DFT results

Task: estimate the PBEsol result for Ti<sub>4</sub>Pd<sub>4</sub>AgAu<sub>3</sub> (Imm2).
Answer: theoretical band gap 0.00 eV

Q: What does r²SCAN give for Nb2C (P-3m1) (+2.25% biaxial strain in the (10-10) plane)?
A: The volume is 14.5 Å³/atom.

Task: estimate the HSE06 result for Ag<sub>2</sub>HgSiS<sub>3</sub>Te (Cm) (+1% biaxial strain parallel to (010)).
Answer: theoretical band gap 1.10 eV

Q: What does r²SCAN give for Sb<sub>2</sub>RuFeO<sub>6</sub> (P4/mmm)?
A: The theoretical band gap is 0.00 eV.

Q: What does PBEsol give for Zr<sub>3</sub>Si<sub>5</sub>C<sub>8</sub> (P3m1)?
A: The formation energy is -0.02 eV/atom.

Task: estimate the PET-OMat-S (machine-learned potential) result for WPO4F (C2/c) (-1% biaxial strain in the (001) plane).
Answer: energy relative to the unstrained cell 1.153 meV/atom and mean in-plane stress, positive in tension -1.244 GPa

Q: What does MS2 give for AgNbWO<sub>6</sub> (P-42<sub>1</sub>m)?
A: The reflectance at 589 nm is 21.66 %, the refractive index at 589 nm is 2.741, the extinction coefficient at 589 nm is 0.000, the refractive index at 193 nm is 1.602 and the extinction coefficient at 193 nm is 1.127.

Task: estimate the r²SCAN result for cooperite (PtS).
Answer: volume 18.7 Å³/atom
As measured, it has a volume of 18.36 Å³/atom (diffraction).